{"formula": "alpha-lithia", "case": "+4.5% strain along the [001] axis, no transverse cell relaxation", "xc": "HSE06", "calculated direct gap E_g,dir [eV]": 6.786, "strain-induced change in total energy [meV atom⁻¹]": 10.63, "uniaxial tensile stress (negative in compression) [GPa]": 9.360}
{"formula": "LaLuCu2O2Se2", "sg": "P4mm", "case": "(100) in-plane biaxial strain of -2%", "xc": "r²SCANh", "calculated direct gap E_g,dir [eV]": 2.148}
{"formula": "sodium disulfide", "sg": "Immm", "xc": "GLLB-SC", "calculated direct gap E_g,dir [eV]": 2.957}
{"formula": "MgY4Se7", "sg": "Cm", "xc": "AM05", "calculated direct gap E_g,dir [eV]": 1.123}
{"formula": "Cs2LiAlF6", "sg": "P-3m1", "xc": "TM", "calculated direct gap E_g,dir [eV]": 7.461}
{"formula": "alpha-lead monoxide", "xc": "LDA", "calculated direct gap E_g,dir [eV]": 2.207, "experimental value": "smallest direct gap = 2.84 eV (300 K, optical absorption)"}
{"formula": "Sr4O2SBr2", "sg": "C2/m", "xc": "HSE06", "calculated direct gap E_g,dir [eV]": 3.598}
{"formula": "Mg2HgZn3Se6", "sg": "P3m1", "case": "constrained to the Mg2HgZn3S6 lattice", "xc": "GW (G0W0 from r²SCAN)", "calculated direct gap E_g,dir [eV]": 1.946}
{"formula": "NaLi3Be2S4", "sg": "Cm", "case": "under an applied pressure of 8 GPa", "xc": "PBEsol", "calculated direct gap E_g,dir [eV]": 4.045}
{"formula": "zincblende magnesium selenide", "xc": "LDA", "calculated direct gap E_g,dir [eV]": 2.540, "experimental value": "band gap = 4.05 eV (zinc blende, 300 K)"}
{"formula": "LiNa2BN2", "sg": "I4/mmm", "xc": "DD-r²SCANH", "calculated direct gap E_g,dir [eV]": 3.808}
{"formula": "zinc-blende GaN", "sg": "F-43m", "case": "-2% biaxial strain in the (110) plane", "xc": "HSE06", "calculated direct gap E_g,dir [eV]": 3.107, "experimental value": "unstrained GaN (zincblende, F-43m): band gap = 3.3 eV (extrapolated to 0 K)"}
{"formula": "scandium oxysulfide", "sg": "P-3m1", "xc": "HSE06", "calculated direct gap E_g,dir [eV]": 3.968}
{"formula": "Bi4Te3S3", "sg": "Pmn21", "case": "[010]–[100] shear strain: +2.25%", "xc": "HSE06+D3(BJ)", "calculated direct gap E_g,dir [eV]": 1.241, "experimental value": "unstrained Bi2Te1.5S1.5 (alloy, R-3m): band gap = 0.2 eV (ARPES at 10-80 K)"}
{"formula": "Zn2ScGa3O8", "sg": "R-3m", "case": "constrained to the Zn2AlGa3O8 lattice", "xc": "GW (G0W0 from r²SCAN)", "calculated direct gap E_g,dir [eV]": 5.239}
{"formula": "SnHfS2Se2", "sg": "P3m1", "xc": "HSE06", "calculated direct gap E_g,dir [eV]": 1.982}
{"formula": "Al2PAs", "sg": "P-4m2", "case": "at 4 GPa", "xc": "HSE06", "calculated direct gap E_g,dir [eV]": 2.081}
{"formula": "KNa2PO3S", "sg": "Cm", "xc": "DD-RSH-CAM", "calculated direct gap E_g,dir [eV]": 7.720}
{"formula": "Y2InCu3O6", "sg": "C2/m", "case": "under an applied pressure of 12 GPa", "xc": "DD-RSH-CAM+SOC", "calculated direct gap E_g,dir [eV]": 4.349}
{"formula": "SrLa2S2F4", "sg": "I4/mmm", "case": "(001) in-plane biaxial strain of -0.5%", "xc": "AM05", "calculated direct gap E_g,dir [eV]": 1.684}
{"formula": "cadmium silicon phosphide", "sg": "I-42d", "case": "(100) in-plane biaxial strain of -1%", "xc": "HSE06", "calculated direct gap E_g,dir [eV]": 1.932, "experimental value": "unstrained CdSiP2 (chalcopyrite, I-42d): smallest direct gap = 2.71 eV (90 K, thermoreflectance)"}
{"formula": "Be2PbZnTe4", "sg": "P3m1", "xc": "HSE06", "calculated direct gap E_g,dir [eV]": 1.649}
{"formula": "CaMg2As2O8", "sg": "P-3", "xc": "DD-RSH-CAM", "calculated direct gap E_g,dir [eV]": 8.496}
{"formula": "zinc-blende magnesium telluride", "case": "+2% strain along the [001] axis, no transverse cell relaxation", "xc": "HSE12", "calculated direct gap E_g,dir [eV]": 3.402, "experimental value": "unstrained MgTe (F-43m): band gap = 3.6 eV"}